crystal & space group & functional & remark & formation enthalpy [eV atom⁻¹] & measured \\
\hline
monoclinic YBr3 (yttrium bromide) & No. 12 & rVV10 & - & -2.19 & YBr3 (R-3): formation enthalpy -845.6 kJ/mol (298 K, solution calorimetry in 4 N HX) \\
orthorhombic VW2MoSi8 & No. 47 & r2SCAN+D3(BJ) & - & -0.44 & - \\
rhombohedral SrSnF6 & No. 166 & r2SCAN meta-GGA & - & -3.31 & - \\
hexagonal Co9Ni2Ir & No. 189 & MACE-MPA-0 (machine-learned potential) & - & 0.00 & - \\
MgCu2GeTeSe3 & Cm & DFT (PBEsol) & - & -0.40 & - \\
rhombohedral ScSnO2 & No. 166 & r2SCAN meta-GGA & - & -2.65 & - \\
rhombohedral Na2SrGeBr6 & No. 146 & DFT (PBEsol) & - & -1.54 & - \\
monoclinic SrCa5Se6 & No. 12 & optB88-vdW & doubtful: it includes the strain energy of another functional's geometry & -2.18 & - \\